| Formula | Space group | Theory | V/N [Å^3/atom] | measured |
|---|---|---|---|---|
| Pb2SnS2Se | P3m1 | PBEsol | 25.9 | - |
| TaRhSn | F-43m | PBEsol | 19.1 | - |
| 1T-VSe2 | P-3m1 | rVV10 | 20.8 | - |
| Y2AlSi2 | Immm | HSE12s | 20.3 | volume = 20.17 Å³/atom (diffraction) |